{"formula": "GeSi2N4", "sg": "No. 6", "case": "under biaxial strain of +2.4% in the (001) plane", "xc": "DFT (PBEsol)", "orientationally averaged effective hole mass (harmonic average) [m_e]": 1.093, "elastic strain energy [meV atom⁻¹]": 15.54, "half-trace of the in-plane stress tensor (compression negative) [GPa]": 9.282}
{"formula": "Cs2FI", "sg": "P4/mbm", "xc": "vdW-DF-C09", "orientationally averaged effective hole mass (harmonic average) [m_e]": 0.704}
{"formula": "YTaO4", "sg": "I-4m2", "xc": "DFT-LDA", "orientationally averaged effective hole mass (harmonic average) [m_e]": 2.886, "arithmetic mean of the Voigt and Reuss shear moduli [GPa]": 29.69, "Hill-averaged Young's modulus [GPa]": 84.47, "stiffness matrix element C11 [GPa]": 370.9, "stiffness matrix element C12 [GPa]": 99.05, "observed": "YTaO4 (P2/c): Young's modulus 182 GPa (film, nanoindentation)"}
{"formula": "MgIn2HfO6", "sg": "P-3m1", "case": "+2.25% uniaxial strain along [11-20], other dimensions held", "xc": "r2SCAN+D3(BJ)-ATM", "remark": "doubtful", "orientationally averaged effective hole mass (harmonic average) [m_e]": 2.069}
{"formula": "SnRbCsBrI5", "sg": "No. 44", "xc": "r2SCAN meta-GGA", "remark": "doubtful", "orientationally averaged effective hole mass (harmonic average) [m_e]": 0.886}
{"formula": "PbSrPI", "sg": "No. 25", "xc": "GLLB-SC", "orientationally averaged effective hole mass (harmonic average) [m_e]": 1.020}
{"formula": "Sc2GaIn3N6", "sg": "Cm", "case": "-1% biaxial strain in the (100) plane", "xc": "DFT (PBEsol)", "remark": "doubtful", "orientationally averaged effective hole mass (harmonic average) [m_e]": 0.490}
{"formula": "SnMgO2", "sg": "No. 99", "case": "at 6 GPa", "xc": "PBE+D3(BJ)", "orientationally averaged effective hole mass (harmonic average) [m_e]": 0.799}
{"formula": "GaB2N2P", "sg": "No. 156", "case": "lattice parameters set to AlB2N2P values", "xc": "SCAN", "orientationally averaged effective hole mass (harmonic average) [m_e]": 0.368}
{"formula": "Mo2SeS3", "case": "2D sheet, uniaxial strain of -1.2% parallel to the shortest primitive vector", "xc": "GFN1-xTB (tight binding)", "orientationally averaged effective hole mass (harmonic average) [m_e]": 1.368, "elastic strain energy [meV atom⁻¹]": 1.123, "2D uniaxial stress σ (positive in tension) [N/m]": -0.974}
{"formula": "GaAl5P6", "sg": "Cm", "xc": "revPBE", "orientationally averaged effective hole mass (harmonic average) [m_e]": 0.417}
{"formula": "AlGa4InAs6", "sg": "No. 146", "case": "lattice parameters set to InGa4AlP6 values", "xc": "DFT (PBEsol)", "orientationally averaged effective hole mass (harmonic average) [m_e]": 0.186}
{"formula": "HfSi3O8", "sg": "No. 5", "case": "-1.6% [001] uniaxial strain", "xc": "WC", "remark": "doubtful", "orientationally averaged effective hole mass (harmonic average) [m_e]": 2.801}
{"formula": "Al3InAs4", "sg": "No. 215", "case": "uniaxial [001] strain of +2.25%, laterally clamped", "xc": "GLLB-SC", "orientationally averaged effective hole mass (harmonic average) [m_e]": 0.231}
{"formula": "NaSbBr4", "case": "2D sheet, lattice parameters set to AgSbBr4 values", "xc": "DFT (PBEsol)", "remark": "doubtful", "orientationally averaged effective hole mass (harmonic average) [m_e]": 1.981}
{"formula": "SiO2", "sg": "P6222", "case": "+1.5% biaxial strain in the (10-10) plane", "xc": "DFT (PBE)", "remark": "doubtful", "orientationally averaged effective hole mass (harmonic average) [m_e]": 2.887}
{"formula": "NaMg4LaP4", "sg": "P2/m", "xc": "r2SCAN meta-GGA", "orientationally averaged effective hole mass (harmonic average) [m_e]": 0.399}
{"formula": "Sn2Ge2Se5S3", "case": "sheet, +1.2% biaxial strain in its plane", "xc": "DFT-LDA", "orientationally averaged effective hole mass (harmonic average) [m_e]": 0.351}
{"formula": "As2SiMoO8", "sg": "No. 6", "xc": "RPBE", "remark": "doubtful", "orientationally averaged effective hole mass (harmonic average) [m_e]": 2.268}
{"formula": "Cu2CaO4", "sg": "No. 88", "case": "under biaxial strain of -3% in the (001) plane", "xc": "r2SCAN meta-GGA", "remark": "doubtful", "orientationally averaged effective hole mass (harmonic average) [m_e]": 3.795}
{"formula": "Li5AgCl6", "sg": "P-3m1", "xc": "r2SCAN meta-GGA", "orientationally averaged effective hole mass (harmonic average) [m_e]": 3.617}
{"formula": "SnTiPb2O6", "sg": "No. 25", "xc": "DFT (PBE)", "orientationally averaged effective hole mass (harmonic average) [m_e]": 0.554}
{"formula": "Ga4TeSe3", "sg": "No. 156", "xc": "r2SCAN+D3(BJ)", "orientationally averaged effective hole mass (harmonic average) [m_e]": 0.288, "ΔE relative to the P-3m1 ordered structure (17% unlike pairs) [meV atom⁻¹]": -0.155}
{"formula": "In2Ga3P5", "sg": "R3m", "xc": "r2SCAN meta-GGA", "orientationally averaged effective hole mass (harmonic average) [m_e]": 0.259}